Computed values

trigonal TiCoSi (space group P31m, trigonal) | GGA-PBEsol | density of states within about 0.4 eV of the Fermi level: 0.710 states/eV per atom
rhombohedral GaBNP (space group R3m, rhombohedral), (11-20) surface plane, 8.0 Å thick film | HSE06@PBE | ionization energy: 5.69 eV
CuTi2S4 (space group I41/amd), Pt substituting for Ti, 1 in 8 | GGA-PBE (remark: doubtful: it includes the strain energy of another functional's geometry) | substitution energy: 3.30 eV
hexagonal niobium diselenide (space group P6_3/mmc, hexagonal), 2D sheet, 3L | RPBE | work function: 5.47 eV; vs measured: NbSe2 (P63/mmc): work function 5.9 eV
ZrTiO4, (100) film, about 10 Å thick, with S for the outermost O | HSE | electron affinity: 4.25 eV
wurtzite cadmium telluride, (10-10) surface plane, 12.1 Å thick film | GGA-PBEsol | computed smallest direct gap: 1.204 eV; vs measured: CdTe (P63mc): band gap 1.47 eV (film, UV-Vis absorption)
zinc-blende AlP (space group F-43m), (110) surface, 7.7 Å film | GGA-PBEsol | ionization energy: 5.79 eV
2H-tungsten diselenide, neutral v(Se), calculated in a cell of 24 atoms | HSE | computed widest gap near the Fermi level: 1.015 eV | computed gap between filled and empty levels: 1.015 eV; vs measured: undoped WSe2 (P63/mmc): band gap 1.35 eV (295 K, optical absorption and photoresponse)
tetragonal TaNiAl2 (space group I-4m2, tetragonal), (100) surface plane, 7.5 Å thick film | revPBE (remark: doubtful: it includes the strain energy of another functional's geometry) | surface energy: 1.92 J/m2
TiZr3SSe7 (space group P3m1) | DFT-LDA | density of states within about 0.4 eV of the Fermi level: 0.223 states/eV per atom
SrCaGaTaO6 (space group I-4) | LDA (VWN) (remark: doubtful: it includes the strain energy of another functional's geometry) | energy of mixing from Sr2GaTaO6 and Ca2GaTaO6 in the I4/m structure: 4.500 meV/atom
W4Se5Te3 (space group Pm) | HSE (remark: doubtful: the step to a band edge, which was taken from another method's bands, may not hold here) | computed widest gap near the Fermi level: 1.316 eV | computed gap between filled and empty levels: 1.316 eV